## Mn6InGaC2 [Fm-3m]
LDA results
net magnetization: 1.25 μB per atom

## Nb2Mo4IrPt [Pm]
PBEsol results
D(E) averaged from about 0.2 eV below to about 0.2 eV above E_F: 1.135 states/eV per atom
Voigt–Reuss–Hill shear modulus: 102.0 GPa
aggregate Young's modulus Y (VRH): 271.8 GPa
ν (Hill average): 0.332
aggregate compressional wave velocity V_P: 5.666 km s⁻¹
v_t (polycrystal): 2.839 km s⁻¹

## TiAu4 [I4/m, no. 87]
PBEsol+DMFT results
largest lasting magnetic moment of any d shell in the paramagnetic regime: 0.348 μ_B
largest instantaneous d-shell magnetic moment: 1.687 μ_B
m*/m_band: 1.293

## HfPbSe3Te [P3m1], +2.4% biaxial strain in the (0001) plane
r²SCAN+D3(BJ) results
(0001) out-of-plane strain: -2.048 %

## Hg6S3SeTe2 [C2/m, no. 12]
HSE06 results
computed bandgap energy: 0.00 eV

## rhombohedral graphite (C)
r²SCAN+rVV10 results
remark: without LO-TO splitting
top zone-centre optical mode: 1588 cm-1
expt.: C (diamond, Fd-3m): highest zone-centre phonon 1332 cm⁻¹ (single crystal, T2g, Raman)

## Tl2BaCd2O4 [C2/m, no. 12]
r²SCAN results
mean atomic volume: 20.3 Å³ per atom

## HgZn3S2Se2 [Pm, no. 6], uniaxial strain ∥ [100]: +3%
MACE-MPA-0 (machine-learned potential) results
lowest zone-center optical phonon frequency (negative if imaginary): 32.49 cm-1

## KLiPdCl6 [P312, no. 149]
r²SCAN+D3(BJ) results
lowest zone-center optical phonon frequency (negative if imaginary): 45.68 cm-1
average high-frequency dielectric constant: 3.423
n_∞ (orientational average): 1.850

## La2PtPdP2 [P-6m2]
PBEsol results
lowest zone-center optical phonon frequency (negative if imaginary): 44.50 cm-1

## NaH2N [P-421m], -1.5% biaxial strain in the (001) plane
PBEsol+D3(BJ) results
remark: without LO-TO splitting
top zone-centre optical mode: 3192 cm-1
expt.: unstrained NaH2N (Fddd): highest zone-centre phonon 3258 cm⁻¹ (powder, 295 K, Raman spectroscopy)

## InGa3P3As [R3m, no. 160]
r²SCAN results
density ρ: 4.602 g/cm³
average nearest-neighbour interatomic distance: 2.406 Å
lattice constant a: 3.962 Å
cell parameter along the c axis: 39.16 Å
As-site bond length averaged over the 4 nearest neighbours: 2.512 Å